intermetallic CoNi in R-3m by MEAM (force field) -> volume 11.0 Å³ per atom
intermetallic PdIn in P-6m2 by MACE-MPA-0 (machine-learned potential) -> volume 18.9 Å³ per atom
Li3N-type Na3N by SevenNet-0 (machine-learned potential) -> volume 20.7 Å³ per atom; vs experiment: Na3N (Pm-3m): volume = 26.37 Å³/atom (293 K, diffraction)
ordered Si0.25Ge0.75C in P-43m, +3% biaxial strain in the (111) plane by PBEsol -> volume 12.1 Å³ per atom
ordered W0.5Mo0.5STe in P-6m2, +1.6% biaxial strain in the (0001) plane by LDA -> volume 20.8 Å³ per atom
ordered In0.5Ga0.5S in R3m by PBE+D4 -> volume 23.5 Å³ per atom
Ta2PbSiGe4 in P-42m by PBE -> volume 26.7 Å³ per atom
ordered In0.6Ga0.4As0.2Sb0.8 in R3m, -0.8% biaxial strain in the (0001) plane by MACE-MPA-0 (machine-learned potential) -> volume 32.1 Å³ per atom
PdCoGe2 (palladium cobalt germanide) in Pmn21 by MACE-MPA-0 (machine-learned potential) -> volume 14.8 Å³ per atom
TiO2-II in Pbcn, -1% biaxial strain in the (010) plane by PET-MAD-S 1.6+D3(BJ) (machine-learned potential) -> volume 10.0 Å³ per atom; vs experiment: unstrained TiO2 (P42/mnm): volume = 10.40 Å³/atom (diffraction)
LuNbS4 (lutetium niobium sulfide) in I-4m2 by MACE-MPA-0 (machine-learned potential) -> volume 24.7 Å³ per atom
TaSbO5 in I4mm by r2SCAN+rVV10 -> volume 18.3 Å³ per atom
rock salt PbTe, -1% uniaxial strain along [001] by PET-OMAD-S (machine-learned potential) -> volume 33.1 Å³ per atom; vs experiment: unstrained PbTe (Fm-3m): volume = 33.36 Å³/atom (120 K, diffraction)
SrCaFe2O4 in I4/mmm by PBE -> volume 12.8 Å³ per atom
Nb2CIn MAX phase by r2SCAN -> volume 15.8 Å³ per atom
Ti6GaBSb in P-6, at 12 GPa by LDA -> volume 14.1 Å³ per atom
Co5Ge2Si3 in C2/m, -0.75% biaxial strain in the (001) plane by PBEsol -> volume 11.0 Å³ per atom
SiAs2CSe5 in P3m1 by LDA -> volume 18.8 Å³ per atom
K14Ni2O9 (potassium nickel oxide) in P1 by PBE+U -> volume 20.9 Å³ per atom
intermetallic Rh4Ti3Al in Im-3m by PBEsol -> volume 14.2 Å³ per atom
Na3PS2Se2 in P21 by MACE-MPA-0 (machine-learned potential) -> volume 23.7 Å³ per atom
ZnO (zinc oxide) by PET-OMAD-S (machine-learned potential) -> volume 11.8 Å³ per atom; vs experiment: volume = 11.90 Å³/atom (293 K, diffraction)
BC2N in P2221, +1% uniaxial strain along [001] by MACE-MPA-0+D3(BJ) (machine-learned potential) -> volume 5.9 Å³ per atom
ordered Hf0.8Zr0.2N in R-3m, at 15 GPa by PBEsol -> volume 10.9 Å³ per atom